First-principles data

According to GGA-PBEsol, AgTi4 (I4/mmm) has a volume of 16.6 Å³/atom.
At the PBEsol+U+D4 level, Cd3Se2Te (P3m1) shows a volume of 29.4 Å³/atom.
According to HSE, MoIr (P-6m2) has a volume of 14.5 Å³/atom. Experiment gives MoIr (Pmma) a volume of 14.64 Å³/atom (diffraction).
At the HSE level, BaHfV2O8 (P-3m1) shows a volume of 16.6 Å³/atom.
At the OFR2 level, HfSb2 (P4/nmm) shows a volume of 23.7 Å³/atom. In the lab, HfSb2 (Pnnm) shows a volume of 24.00 Å³/atom (diffraction).
According to PET-OMat-S (machine-learned potential), TaFePtPd (I-4m2) (+2% biaxial strain in the (001) plane) has a volume of 15.1 Å³/atom.
At the r2SCAN+SOC level, Hf3Al2B4 (R32) (+1.6% uniaxial strain along [1-100]) shows a volume of 12.5 Å³/atom.
According to PET-OMat-S+D3(BJ) (machine-learned potential), Mg2Ge2P3Sb (C2) has a volume of 23.7 Å³/atom.
At the GGA-PBEsol level, Ru3PdAl4 (Im-3m) shows a volume of 13.3 Å³/atom.
According to TM, MgZrTeO6 (P312) (+2% biaxial strain in the (11-20) plane) has a volume of 12.3 Å³/atom.
At the PET-OMat-S (machine-learned potential) level, TlBiSe2 (R3m) shows a volume of 31.1 Å³/atom.
At the HSE level, MgLaNO (P4/mmm) shows a volume of 15.2 Å³/atom.
At the rev-vdW-DF2 level, rock salt zirconium carbide (Fm-3m) shows a volume of 12.9 Å³/atom. Experiment gives it a volume of 12.98 Å³/atom (298 K, diffraction).
At the AM05 level, A15 V3Si (Pm-3n) (+0.8% uniaxial strain along [111]) shows a volume of 12.6 Å³/atom. Measurements on unstrained V3Si (Pm-3n) find a volume of 13.24 Å³/atom (diffraction).
At the GGA-PBEsol level, SrPt2Al9 (P6/mmm) shows a volume of 19.0 Å³/atom.
At the r²SCAN level, Sc2InAl3N6 (Pm) shows a volume of 10.0 Å³/atom.
At the r²SCAN level, LiAgTe (F-43m) shows a volume of 23.9 Å³/atom.
At the r2SCAN+rVV10 level, CaCu2Se2 (C2/m) shows a volume of 19.2 Å³/atom.
According to HSE, MgY2Rh2 (Immm) (at 6 GPa) has a volume of 19.6 Å³/atom.
At the DFT-LDA level, tungsten ditelluride (WTe2) (R3m) shows a volume of 24.1 Å³/atom.
At the HSE level, CrB-type calcium monosilicide (Cmcm) shows a volume of 23.7 Å³/atom. As measured, it has a volume of 24.22 Å³/atom (diffraction).
At the GGA-PBEsol level, InAl2GaBAs5 (Cm) (+3% biaxial strain in the (001) plane) shows a volume of 22.3 Å³/atom.
At the HSE level, ordered Ta0.5Nb0.5WC (Pm) shows a volume of 13.0 Å³/atom.
According to PET-OMat-S (machine-learned potential), Si3GeSn2 (I-4m2) (+1% biaxial strain in the (001) plane) has a volume of 26.2 Å³/atom.